Simulation summary

HSE06 gives TiPd2 (space group Immm, No. 71) (remark: doubtful: it includes the strain energy of another functional's geometry) an E_f of -0.79 eV atom⁻¹.
PBEsol gives Ca2SeS2 (space group C2/m, No. 12) (remark: doubtful) an effective mass of electrons of 0.31 m_e.
vdW-DF3-opt2 gives NaF (space group I4/mmm, No. 139) a lowest optical phonon frequency at Γ (imaginary shown as negative) of 99.07 cm-1.
DD-r2SCANH gives Ca3BeN2O (space group P4/mmm, No. 123) a calculated VBM–CBM gap of 2.92 eV.
PBEsol predicts that Cd2Hg2Se3Te (space group R3m) has a second-order elastic constant C44 of 12.38 GPa, a Voigt-Reuss-Hill Poisson ratio ν_VRH of 0.366, a longitudinal sound velocity vl (polycrystalline) of 3.129 km/s, an aggregate shear-wave velocity VS of 1.438 km/s and a ΘD (elastic) of 155.4 K.
HSE03 gives La2Ir2Ni (space group C2/m) a calculated VBM–CBM gap of 0.00 eV.
LDA predicts that cyclohexasulfur (S) (remark: without LO-TO splitting) has a highest optical phonon frequency at Γ of 439 cm-1. When it is measured, the highest zone-centre phonon is 471 cm⁻¹ (183 K, Raman).
HSE06 predicts that SrNiGeN (space group P4/nmm, No. 129) (remark: doubtful) has a DOS within ~0.2 eV of EF of 0.161 states/eV per atom.
rVV10 predicts that AuC2N3 (space group Cmcm, No. 63) (+2.4% (001) biaxial strain) has a strain energy per atom of 1.731 meV per atom and an average in-plane normal stress (+ tensile, − compressive) of 0.751 GPa.
optB88-vdW gives Li2MgI4 (space group Cmmm) an E_f of -1.51 eV atom⁻¹.
LDA predicts that TiRuIrGa (space group F-43m, No. 216) has a V/N of 13.5 Å^3/atom.
PET-MAD-S 1.6 (machine-learned potential) gives Sr2SbSnAs (space group P21/m, No. 11) a G_VRH of 14.36 GPa, an aggregate Young's modulus Y (VRH) of 37.67 GPa, a Voigt-Reuss-Hill Poisson ratio ν_VRH of 0.312, a longitudinal sound velocity vl (polycrystalline) of 3.340 km/s, an aggregate shear-wave velocity VS of 1.746 km/s and a ΘD (elastic) of 178.4 K.
HSE06+BSE gives SrV2O6 (space group C2/m, No. 12) (+0.8% (010) biaxial strain) a binding energy of the lowest Q = 0 exciton of 1.396 eV, an energy of the first bright exciton of 3.388 eV and a n(589 nm) with excitonic effects of 2.311.
r2SCAN gives Ca3Al (space group P-6m2, No. 187) a crystallographic density Dx of 1.694 g/cm^3, an average nearest-neighbor distance of 3.373 angstrom, an a of 3.824 angstrom, a c of 11.40 angstrom and an avg. NN distance at the Al site (12 neighbors) of 3.523 angstrom. As measured, Ca3Al (amorphous) has a density of 1.8 g/cm³.
r2SCAN gives Zn2Cd2Se3Te (space group Pm, No. 6) (remark: doubtful) a one-third of the trace of the high-frequency dielectric tensor of 6.897 and a direction-averaged n(0) of 2.626.
SCAN predicts that D022 Pd3In (P = 5 GPa) has a DOS within ~0.2 eV of EF of 0.374 states/eV per atom and a ⟨vF⟩ of 6.982 10⁵ m/s.